Computed values

PET-OMat-S+D3(BJ) (machine-learned potential) gives a neutral aluminum-on-indium antisite (AlIn) in hexagonal In$_2$GaAlO$_6$ (P-6m2, no. 187) (40-site supercell, all Δμ = 0 relative to the elemental phases) an energy of formation of -2.83 eV.

SCAN predicts that yttrium incorporated on the zirconium sublattice (YZr) (site 2 of 2) in orthorhombic ordered Hf$_{0.25}$Zr$_{0.75}$O$_2$ (Pmm2, no. 25) (1 of 6 replaced) (remark: doubtful: it includes the strain energy of another functional's geometry) has a substitution energy of 2.42 eV.

PW91 gives tetragonal NiCu$_2$ (I4/mmm, no. 139) a volume of 11.5 A^3/atom.

PET-OMAD-S (machine-learned potential) gives monoclinic Zn$_7$CdS$_4$Se$_3$Te (Pm, no. 6) a volume of 22.1 A^3/atom.

DFT (PBE) predicts that cubic zirconia has a theoretical band gap of 3.38 eV. When it is measured, the band gap is 5.8 eV (cubic fluorite, indirect).

RPBE predicts that the orthorhombic CdZn$_4$SSe$_4$ (100) surface (Imm2, no. 44) (8.0 Å thick) has a theoretical band gap of 2.05 eV.

EAM (force field) predicts that tetragonal CuAl (P4/mmm, no. 123) (remark: doubtful: it relaxed to a cell whose proportions differ from the given one's by over 8%) has a volume of 12.6 A^3/atom. In the lab, CuAl (C2/m) shows a volume of 14.03 Å³/atom (diffraction).

DFT (PBE) gives HfZrO4 (Pc) a ΔH$_f$ of -3.49 eV atom⁻¹.

DFT (PBEsol) predicts that Ag2MgC2O6 (P-1) (remark: doubtful) has a direction-averaged hole mass m$_h$ (harmonic mean) of 4.348 m_e.

PBE+D3(BJ) gives the tetragonal In$_2$AlSb$_3$ (100) surface (I-4m2, no. 119) (4.5 Å thick) an ionization potential (IP) of 4.70 eV.

HSE06+D3(BJ) predicts that the (110) surface of zinc-blende InSb (F-43m) (11.5 Å film) has an electron affinity of 3.70 eV. Experimentally, the (110) surface of InSb (F-43m) has an electron affinity of 4.59 eV (single crystal, (110) face, photoelectric threshold minus gap).

PET-MAD-S 1.6 (machine-learned potential) predicts that NbWSi4 (P-1) has a volume of 13.9 A^3/atom.

DFT (PBE) gives a (100) film of Cu2Sb (about 8 Å thick, with Au for the outermost Cu) a workfunction of 4.45 eV.

hybrid DFT (HSE06) gives the beta-silicon nitride (0001) surface (P6$_3$/m, no. 176) (5.9 Å thick) a theoretical direct gap E$_g$,dir of 3.571 eV. Measurements on bulk Si3N4 (cubic spinel, Fd-3m) find a band gap of 4.8 eV (powder, soft X-ray absorption and emission spectroscopy).

DFT (PBEsol) gives the rutile vanadium dioxide (100) surface (4.5 Å thick) a surface energy γ of 0.84 J/m².

PBE+D3(BJ) predicts that the (110) surface of orthorhombic Li$_2$SiO$_3$ (lithium metasilicate) (Cmc2$_1$, no. 36) (4.6 Å thick) has an ionization potential (IP) of 6.45 eV.

PBE+D3 predicts that arsenic incorporated on the sulfur sublattice (AsS) (site 2 of 3) in trigonal ordered GaSe$_{0.25}$S$_{0.75}$ (P3m1, no. 156) (1 of 12 replaced) (remark: doubtful) has a net magnetic moment of the simulation cell (spin only) of 0.222 Bohr magnetons and a largest single-site spin moment (m$_{max}$) of 0.039 Bohr magnetons.

WC gives the (001) surface of TiGeSi (C2/c) (10.8 Å film) a mean density of states in a window of roughly ±0.2 eV centred on E$_F$ of 0.652 states/eV per atom.

MACE-MPA-0 (machine-learned potential) predicts that a neutral silicon-on-platinum antisite (SiPt) in tetragonal Pt$_2$Si (diplatinum silicide) (I4/mmm, no. 139) (24-atom cell, Si-rich growth conditions) (remark: doubtful) has an energy of formation of 1.03 eV.

DFT (r2SCAN) gives a neutral carbon monovacancy (VC) in trigonal Ti$_2$NbCN$_2$ (P3m1, no. 156) (24-site supercell) a mean density of states in a window of roughly ±0.4 eV centred on E$_F$ of 0.422 states/eV per atom.

DFT (PBEsol) gives trigonal Mo$_3$Ru$_6$Co (P3m1, no. 156) a unit cell dimension a of 2.709 Å and a lattice parameter c of 21.56 Å.

DFT (PBEsol) gives monoclinic KTiZrSnO$_6$ (Cm, no. 8) a crystallographic density D$_x$ of 3.292 g/cm^3, a mean nearest-neighbor separation of 1.994 Å, a unit cell dimension a of 9.298 Å, a b of 5.762 Å, a lattice parameter c of 7.416 Å and a lattice angle β of the conventional cell of 93.97 deg.

DFT (PBEsol) predicts that the orthorhombic TaW$_2$ (100) surface (Fmmm, no. 69) (6.4 Å thick) (remark: doubtful: the cell's symmetry or starting geometry may have kept it from a lower structure) has a mean nearest-neighbor separation of 2.614 Å, a distance between the top and bottom atomic planes of the slab of 4.807 Å and a smallest interatomic separation of 2.578 Å.

vdW-DF predicts that the (100) surface of TaVP2 (Imm2) (4.9 Å film) has a workfunction of 4.48 eV.